Computed values

Y2Lu5GaN8 (P4/mmm) by PET-OMat-S (machine-learned potential) → bulk modulus B0 163 GPa
trigonal ordered CoPtSi₀.₅Ge₀.₅ (P3m1) by PET-OMat-S (machine-learned potential) → bulk modulus B0 157 GPa
cubic Ag₃Zn (Pm3̄m) by CHGNet 0.3.0 (machine-learned potential) → bulk modulus B0 90 GPa
trigonal AlAs₂Sc (P3m1) by PET-OMat-S (machine-learned potential) → bulk modulus B0 57 GPa
Pt by GGA-PBE → bulk modulus B0 251 GPa [observed: bulk modulus 278 GPa]
orthorhombic C₃Nb₂Ta (Immm) by PET-MAD-S 1.6 (machine-learned potential) → bulk modulus B0 230 GPa
AgAlW2O8 (C2/c) by PET-MAD-S 1.6 (machine-learned potential) → bulk modulus B0 138 GPa
rock-salt YAs (Fm-3m) by GGA-PBEsol → bulk modulus B0 83 GPa
P2Se3 (P21/c) by SevenNet-0+D3(BJ) (machine-learned potential) → bulk modulus B0 19 GPa
γ′-Co₃Nb by MACE-MPA-0 (machine-learned potential) → bulk modulus B0 235 GPa
rhombohedral ordered Mg₀.₇₅Zn₀.₂₅O (R3̄m) by GGA-PBEsol → bulk modulus B0 165 GPa
tetragonal AgC₂ZnZr (I4̄m2) by PET-OMAD-S (machine-learned potential) → bulk modulus B0 103 GPa